We ran MACE-MPA-0 (machine-learned potential) on CuAu-I ordered Ga₀.₅In₀.₅As (space group P4̄m2) (at 1.5 GPa) (remark: without LO-TO splitting) and found that its highest zone-center phonon is 237 cm-1.
We ran GFN1-xTB (tight binding) on CdPb₅Te₆ (space group C2/m) (+2% uniaxial strain along [100]) and found that its volume is 30.2 Å³/atom.
We ran DFT (PBE) on AgKBrI (space group R3m) (at 1 GPa) and found that its volume is 32.1 Å³/atom.
We ran PET-OMat-S (machine-learned potential) on NiTi (space group P4/nmm) and found that its volume is 13.6 Å³/atom. In experiments on NiTi (P21/m), the volume is 13.69 Å³/atom (diffraction).
When Zn4S2SeTe (space group P1) (P1 order with 50% unlike pairs) is calculated with DFT (PBE), the volume is 23.2 Å³/atom.
When a freestanding sheet of TiSeTe is calculated with DFT (PBE) (remark: doubtful), the work function is 4.82 eV.
When CuCoTi₂ (space group P4/mmm) is calculated with DFT (PBEsol) (remark: without LO-TO splitting), the highest zone-center phonon is 308 cm-1.
We ran DFT (PBEsol) on NiTi₅BSi₂ (space group Amm2) (-1% biaxial strain in the (001) plane) and found that its lattice constant a is 3.292 Å, its lattice constant b is 11.15 Å, its lattice constant c is 6.529 Å, its density is 5.057 g/cm³, its mean distance to the nearest neighbour is 2.365 Å and its shortest distance from B to its first shell of neighbours is 2.102 Å.
When InMo₃Se₃ (space group P6₃/m) is calculated with DFT (r2SCAN), the theoretical band gap is 0.00 eV. In experiments on InMo3Se3 (P63/m), the band gap is 0 eV (a metal, no gap).
When NbRu2Al (space group Fm-3m) is calculated with DFT (PBE), the volume is 14.8 Å³/atom. In the lab, it shows a volume of 14.43 Å³/atom (diffraction).
We ran DFT (PBE) on Ru₂WTi (space group Pmma) and found that its density is 12.18 g/cm³, its mean distance to the nearest neighbour is 2.608 Å, its lattice constant a is 4.382 Å, its lattice constant b is 2.998 Å, its lattice constant c is 9.005 Å and its mean distance from the W site to its 14 nearest neighbours is 2.889 Å.
When Ni₃CoSi₄ (space group Pmc2₁) (+2.4% biaxial strain in the (001) plane, other dimensions held) is calculated with DFT (PBE), the density of states within about 0.4 eV of the Fermi level is 0.330 states/eV per atom and the mean in-plane stress, positive in tension is 7.618 GPa.
When ordered In₀.₅Ga₀.₅P (space group P3m1) is calculated with DFT (PBE), the volume is 23.6 Å³/atom.
We ran rSCAN on NiTiSi₂ (space group P4/mmm) and found that its density of states within about 0.2 eV of the Fermi level is 0.445 states/eV per atom and its mean Fermi velocity is 4.577 10⁵ m/s.
We ran PET-MAD-S 1.6+D3(BJ) (machine-learned potential) on Hf₈O₁₃ (space group R3̄) (-0.8% biaxial strain in the (10-10) plane) and found that its energy relative to the unstrained cell is 1.147 meV/atom and its mean in-plane stress, positive in tension is -1.692 GPa.
When Ga2Al3BN6 (space group P3m1) is calculated with MACE-MPA-0 (machine-learned potential), the volume is 10.2 Å³/atom.